First-principles data

epsilon-indium monoselenide in #187 by PBEsol+D3(BJ) -> arithmetic mean of the Voigt and Reuss shear moduli 18.17 GPa, isotropic Young's modulus in the Voigt–Reuss–Hill (VRH) scheme 46.51 GPa, energy relative to the P63/mmc phase -2.07 meV per atom, Poisson's ratio (Hill) 0.280
Mg2ZnSnSe4 in Pmm2 by HSE06 (remark: doubtful: it includes the strain energy of another functional's geometry) -> ΔHf -0.9 eV atom⁻¹
orthorhombic Mn2NiPdAl4 in #47, biaxially strained by +3% in the (001) plane by MACE-MPA-0 (machine-learned potential) -> strain-induced change in total energy 12.27 meV per atom, average in-plane stress (tensile positive) 4.876 GPa
tetragonal ordered In0.8Ga0.2P in #82 by LDA -> transverse sound velocity vt of the polycrystalline aggregate 2.806 km s⁻¹, Debye temperature derived from elastic moduli 324.0 K
tetragonal MnPtAg2 in #123, under an applied pressure of 2.5 GPa by r2SCAN -> theoretical band gap 0.0 eV
Hf3Zr3CoSb2 in P-62m by r²SCAN+rVV10 -> ΔHf -0.6 eV atom⁻¹
triclinic C6H12N2PdS4 in #2, under an applied pressure of 3 GPa by rev-vdW-DF2 (remark: doubtful) -> me* 4.68 m0
tetragonal LaPtPdIn2 in #129, strained +0.75% in shear between [110] and [001] by SevenNet-l3i5 (machine-learned potential) -> strain-induced change in total energy 0.038 meV per atom, shear stress 0.083 GPa
trigonal magnesium antimonate in #162 by r2SCAN -> theoretical min. direct gap 3.139 eV; vs measured: MgSb2O6 (P42/mnm): optical gap 4.3 eV (powder, optical)
hexagonal Cu3Sn in #194, strained +3% in shear between [0001] and [11-20] by PBEsol -> strain-induced change in total energy 2.668 meV per atom, shear stress 1.979 GPa
rhombohedral Ir3Cu2 in #166 by PBEsol -> ΔHf 0.1 eV atom⁻¹
rhombohedral Ca2IrZnO6 in #146 by r2SCAN -> ΔHf -2.0 eV atom⁻¹